SevenNet-l3i5 (machine-learned potential) predicts that tetragonal MgFeO2 (magnesium iron oxide) (P4/mmm, No. 123) (remark: without LO-TO splitting) has a highest zone-center phonon frequency of 535 cm⁻¹. PET-OMat-S (machine-learned potential) gives CdSiN2 (R3m) (remark: without LO-TO splitting) a highest zone-center phonon frequency of 1039 cm⁻¹. GFN1-xTB (tight binding) gives SnSi4C5 (P3m1) (remark: without LO-TO splitting) a highest zone-center phonon frequency of 864 cm⁻¹. PBE gives α-Zr (P6_3/mmc, No. 194) (applied [0001]–[1-100] shear of +2.25%) (remark: without LO-TO splitting) a highest zone-center phonon frequency of 151 cm⁻¹. Experimentally, unstrained Si (diamond cubic, Fd-3m) has a highest zone-centre phonon of 520 cm⁻¹ (single crystal, micro-Raman). LDA predicts that cubic Si (Ia-3, No. 206) (+2% biaxial strain in (001), no Poisson relaxation) (remark: without LO-TO splitting) has a highest zone-center phonon frequency of 449 cm⁻¹. MACE-MPA-0 (machine-learned potential) gives tetragonal Li2MnSnS4 (lithium manganese tin sulfide) (I-42m, No. 121) (remark: without LO-TO splitting) a highest zone-center phonon frequency of 372 cm⁻¹. PET-OMAD-S (machine-learned potential) gives orthorhombic LiAlS2 (lithium aluminum sulfide) (Pmmm, No. 47) (remark: without LO-TO splitting) a highest zone-center phonon frequency of 506 cm⁻¹. PBEsol predicts that tetragonal Co-Ag-Al compound CoAgAl2 (P4/mmm, No. 123) (remark: without LO-TO splitting) has a highest zone-center phonon frequency of 354 cm⁻¹.